DFT results

When NaZn4Sb3 (space group #187) is calculated with r2SCAN+rVV10, the density ρ is 5.48 g/cm3, the cohesive energy of the solid is 2.18 eV atom⁻¹ and the electronic density of states at the Fermi level N(E_F) is 0.038 per eV per atom.
We ran r2SCAN+rVV10 on CsBSe3 (space group #9) and found that its mean atomic volume is 28.5 Å^3/atom. Experimentally, CsBSe3 (P21/c) has a volume of 28.56 Å³/atom (diffraction).
When TaRuAs (space group #216) is calculated with PBE, the density ρ is 11.14 g/cm3, the signed distance to the hull of all other phases (positive above) is -27 meV atom⁻¹ and the cohesive energy of the solid is 6.37 eV atom⁻¹.
We ran r2SCAN+rVV10 on Na3LaBr6 (space group P-31c) and found that its density ρ is 3.59 g/cm3, its signed distance to the hull of all other phases (positive above) is 64 meV atom⁻¹ and its cohesive energy of the solid is 3.59 eV atom⁻¹.
When NaZnP (space group #129) is calculated with HSE06, the theoretical band gap is 1.75 eV.
When CsSb2S4 (space group #2) is calculated with the RPA on the volume (on PBEsol's orbitals), the RPA atomic volume is 28.06 Å^3/atom.
When NiFe2SbO6 (space group #1) is calculated with r2SCAN+U, the mean atomic volume is 10.7 Å^3/atom.
We ran r²SCAN on LiLa2FeO6 (space group #148) and found that its bulk modulus B_0 is 131 GPa.
When K2Fe5O8 (space group #147) is calculated with r2SCAN+U, the magnetic moment per atom is 0.24 μ_B/atom.
We ran GW (G0W0@r2SCAN) on ScInO3 (space group #148) (start: r²SCAN) and found that its theoretical band gap is 5.26 eV.
When ferric oxide (space group #15) is calculated with r2SCAN+U, the density ρ is 4.83 g/cm3 and the signed distance to the hull of all other phases (positive above) is 59 meV atom⁻¹. As measured, Fe2O3 (α, R-3c) has a density of 5.24 g/cm³ (mineral).
We ran r²SCAN on Cs2CdIBr3 (space group #9) and found that its mean atomic volume is 45.3 Å^3/atom.